At the MACE-MPA-0 (machine-learned potential) level, BaPdSnSi2 (I4mm) (+4.5% shear strain between [001] and [110]) (remark: without LO-TO splitting) shows a highest optical phonon frequency at Γ of 263 1/cm.
According to r²SCAN, BeInAlTeSe3 (P1) (at 6 GPa) (remark: without LO-TO splitting) has a highest optical phonon frequency at Γ of 514 1/cm.
According to r²SCAN+D3(BJ), HfSn4S6Se4 (P3m1) (+0.75% biaxial strain in the (0001) plane) (remark: without LO-TO splitting) has a highest optical phonon frequency at Γ of 346 1/cm.
At the r²SCAN level, La4Ti3O12 (R-3) (+2.4% biaxial strain in the (11-20) plane, other dimensions held) (remark: without LO-TO splitting) shows a highest optical phonon frequency at Γ of 715 1/cm.
According to GGA-PBEsol, NiAu2CuSn2 (Immm) (at 8 GPa) (remark: without LO-TO splitting) has a highest optical phonon frequency at Γ of 217 1/cm.
According to r²SCAN, NbCo2Cu (Fm-3m) (-0.75% biaxial strain in the (001) plane) (remark: without LO-TO splitting) has a highest optical phonon frequency at Γ of 254 1/cm.
At the GGA-PBEsol level, LaAl4 (I4/mmm) (remark: without LO-TO splitting) shows a highest optical phonon frequency at Γ of 379 1/cm.
At the GGA-PBEsol level, ZnBi2SnO6 (R3) (remark: without LO-TO splitting) shows a highest optical phonon frequency at Γ of 608 1/cm.
According to GGA-PBEsol, CuGaW2O6 (R3) (remark: without LO-TO splitting) has a highest optical phonon frequency at Γ of 640 1/cm.
At the r²SCAN level, Ta2MoCr (Fm-3m) (remark: without LO-TO splitting) shows a highest optical phonon frequency at Γ of 246 1/cm.
At the rVV10 level, Te4Sb3AsSe2 (Cm) (remark: without LO-TO splitting) shows a highest optical phonon frequency at Γ of 177 1/cm.
According to GGA-PBEsol, MgAu2SiSe4 (I-42m) (remark: without LO-TO splitting) has a highest optical phonon frequency at Γ of 381 1/cm.
According to r²SCAN, Ag2CdSiSe4 (I-42m) (+1% uniaxial strain along [001]) (remark: without LO-TO splitting) has a highest optical phonon frequency at Γ of 408 1/cm.
At the r²SCAN level, WNbMo4 (P-3m1) (remark: without LO-TO splitting) shows a highest optical phonon frequency at Γ of 253 1/cm.
At the HSE level, Nb5Au (P4/mmm) (remark: without LO-TO splitting) shows a highest optical phonon frequency at Γ of 228 1/cm.
According to r²SCAN+D3(BJ), TiP2O6F2 (P-3) (remark: without LO-TO splitting) has a highest optical phonon frequency at Γ of 1146 1/cm.
At the MACE-MPA-0 (machine-learned potential) level, molybdenum diarsenide (C2/m) (+1.5% uniaxial strain along [001]) (remark: without LO-TO splitting) shows a highest optical phonon frequency at Γ of 252 1/cm.
At the HSE level, HfNbSn (I4/mmm) (remark: without LO-TO splitting) shows a highest optical phonon frequency at Γ of 246 1/cm.
According to GGA-PBEsol, Ti2Si3C5 (P3m1) (remark: without LO-TO splitting) has a highest optical phonon frequency at Γ of 830 1/cm.
At the HSE level, Ag4SnSb (C2/m) (remark: without LO-TO splitting) shows a highest optical phonon frequency at Γ of 163 1/cm.
At the SevenNet-l3i5 (machine-learned potential) level, NbVRh2Pt2Zn2 (C222) (remark: without LO-TO splitting) shows a highest optical phonon frequency at Γ of 213 1/cm.
At the r²SCAN level, Rb4AuI2Cl (P2/m) (on the lattice of Cs4AuI2Cl) (remark: without LO-TO splitting) shows a highest optical phonon frequency at Γ of 76 1/cm.
At the GGA-PBEsol level, TiCr2CN2 (P3m1) (remark: without LO-TO splitting) shows a highest optical phonon frequency at Γ of 782 1/cm.
At the MACE-MPA-0+D3(BJ) (machine-learned potential) level, CsAuSe2O8 (P-1) (remark: without LO-TO splitting) shows a highest optical phonon frequency at Γ of 877 1/cm.
At the r²SCAN level, SrZn2GaSi (I4mm) (+2.4% uniaxial strain along [100], other dimensions held) (remark: without LO-TO splitting) shows a highest optical phonon frequency at Γ of 305 1/cm.
At the PET-MAD-S 1.6 (machine-learned potential) level, In2Si2S3O3 (P1) (+2% uniaxial strain along [001], other dimensions held) (remark: without LO-TO splitting) shows a highest optical phonon frequency at Γ of 830 1/cm.
At the SevenNet-0 (machine-learned potential) level, VWPt2 (Cmmm) (remark: without LO-TO splitting) shows a highest optical phonon frequency at Γ of 156 1/cm.
According to PET-OMAD-S (machine-learned potential), scheelite-type zirconium germanate (remark: without LO-TO splitting) has a highest optical phonon frequency at Γ of 760 1/cm. Experimentally, it has a highest zone-centre phonon of 802 cm⁻¹ (powder, Raman spectroscopy).
At the r²SCAN level, CsSr2F5 (I4/mmm) (remark: without LO-TO splitting) shows a highest optical phonon frequency at Γ of 363 1/cm.
At the PET-OMat-S (machine-learned potential) level, YAgZn2 (Fm-3m) (remark: without LO-TO splitting) shows a highest optical phonon frequency at Γ of 188 1/cm.
At the r²SCAN level, La2AuAg3 (Pmm2) (at 4 GPa) (remark: without LO-TO splitting) shows a highest optical phonon frequency at Γ of 171 1/cm.
According to PET-OMat-S (machine-learned potential), BaTiNiAs2 (I-4m2) (remark: without LO-TO splitting) has a highest optical phonon frequency at Γ of 296 1/cm.